1. AlSb, uniaxial ε_[111] = -3%, ε$_{⊥}$ = 0: GLLB-SC computed band gap 1.7 eV; vs observed: unstrained AlSb (F-43m): band gap = 1.6 eV (300 K)
2. ordered In$_{1.5}$Ga$_{0.5}$O$_{3}$ in R3, biaxially strained by +2% in the (0001) plane: DFT (r2SCAN) computed band gap 1.8 eV
3. Se in P21/c: HSE06@PBE computed band gap 2.0 eV; vs observed: band gap = 1.74 eV (β)
4. WMoTe4 in P-6m2: GW (G0W0 from LDA) computed band gap 0.9 eV
5. Ba$_{2}$ZrPbO$_{6}$ in P4/mmm: DFT (r2SCAN) computed band gap 1.9 eV
6. InBPAs in R3m, on the lattice of GaBPAs: r2SCAN+rVV10 computed band gap 0.0 eV
7. SnSe in Cmcm, same cell size and shape as PbSe: HSE06@PBE computed band gap 0.7 eV; vs observed: unstrained SnSe (B29, Pnma): band gap = 0.88 eV
8. zinc-blende GaN in F$\bar{4}$3m: hybrid DFT (HSE06) computed band gap 2.6 eV; vs observed: band gap = 3.3 eV (zincblende, 0 K, direct)
9. SnSi$_{5}$C$_{6}$ in P3m1: PBE0 computed band gap 2.3 eV
10. ZrPbTe$_{4}$ in Cmc2$_{1}$, same cell size and shape as ZrGeTe$_{4}$: vdW-DF-C09 computed band gap 0.0 eV
11. Ga$_{2}$AlN$_{3}$ in Immm, -2% uniaxial strain parallel to [100]: DFT-PBE computed band gap 1.3 eV; vs observed: Ga2AlN3 (alloy, P63mc): band gap = 4.09 eV (film, photoluminescence peak)
12. AgCu$_{5}$Sn$_{2}$ in Pm, biaxially strained by -2% in the (010) plane: optB88-vdW computed band gap 0.0 eV
13. ordered In$_{0.5}$Sc$_{0.5}$N in P3m1, at 3 gigapascals: hybrid DFT (HSE06) computed band gap 2.6 eV
14. ScMg$_{3}$ in Pm$\bar{3}$m: AM05 computed band gap 0.0 eV
15. Cu$_{2}$GaInO$_{4}$ in P$\bar{3}$m1: PBEsol0 computed band gap 2.5 eV
16. K$_{4}$BePAs in R3m: HSE06@PBE computed band gap 1.6 eV